Computed values

PBE+D3(BJ) gives In3GaSe4 in P3m1 (-2% isotropic strain within the (0001) plane) an out-of-plane strain normal to (0001) of 1.181 %.
GW (G₀W₀@PBE) predicts that NaNbO3 in Amm2 has a calculated band gap of 3.4 eV. Measurements on NaNbO3 (Pbcm) find a band gap of 3.26 eV.
PET-MAD-S 1.6 (machine-learned potential) gives InF3 in R-3c (at 5 GPa) (remark: without LO-TO splitting) a highest Γ-point phonon frequency of 599 cm-1.
LDA gives ilmenite-type ZnSnO3 (remark: doubtful: it includes the strain energy of another functional's geometry) a heat of formation of -1.8 eV/atom.
PBE+U gives Cd2BiVO6 in Cmc21 a unit cell dimension a of 8.883 Å, a b-axis length of 11.61 Å and a cell length c of 5.706 Å. As measured, it has a = 8.652, b = 11.474, c = 5.653 Å (single crystal, 293 K, single-crystal X-ray diffraction, on the paper's own axes).
GGA-PBE predicts that chalcopyrite AgAlS2 (remark: without LO-TO splitting) has a highest Γ-point phonon frequency of 420 cm-1.
GGA-PBEsol gives hexagonal K3Bi in P63/mmc an elastic modulus C44 of 4.48 GPa, a longitudinal sound speed in the polycrystalline material of 2.527 km s⁻¹, a speed of sound (shear waves, polycrystal) of 1.391 km s⁻¹ and a Θ_D (elastic) of 130.7 K.
GGA-PBE predicts that GaAlAsSb in Pmm2 has a volume per atom of 27 Å³/atom.
GGA-PBE gives Mn2FeAs3 in Pm a calculated E_g sampled on the k-grid (possibly larger than the full-zone gap, set to 0 when less than 0.1 eV) of 0.00 eV.
GGA-PBE predicts that BaMg2Bi2 in P-3m1 (+1.5% biaxial strain in the (0001) plane) has a unit cell dimension a of 4.993 Å, a cell length c of 8.248 Å, a density of 5.631 g/cc, a ⟨d_NN⟩ of 3.102 Å, a smallest first-neighbour distance of barium of 3.611 Å and a longest Ba bond length in the first coordination shell of 3.611 Å. As measured, unstrained BaMg2Bi2 (Al2CaSi2 type, P-3m1) has a = 4.86, c = 8.22 Å (X-ray diffraction) and a density of 5.95 g/cm³ (X-ray density).
GGA-PBEsol gives Cd2HgTe3 in I-4m2 (-0.8% isotropic strain within the (001) plane) a volume per atom of 34 Å³/atom.
r²SCAN predicts that Zr3Si3P8 in P-6 (20 GPa) has an average DOS within approximately ±0.4 eV of the Fermi level of 0.342 states/eV per atom.
GGA-PBEsol gives SnGe11 in P3m1 a calculated band gap of 0.0 eV.
r²SCAN predicts that InGaN2 in R3m has a calculated band gap of 0.5 eV. Experimentally, In0.5Ga0.5N (alloy, wurtzite, P63mc) has a band gap of 1.75 eV (film, 295 K, optical absorption).
GGA-PBE predicts that AgIn2 in R3m has a volume per atom of 24 Å³/atom. When AgIn2 (I4/mcm) is measured, the volume is 22.17 Å³/atom (diffraction).
r2SCAN+rVV10 gives SnCdO2 in P4mm (6 GPa) (remark: doubtful: the gap is so narrow that the bands may be inverted) an electron effective mass of 0.33 mₑ.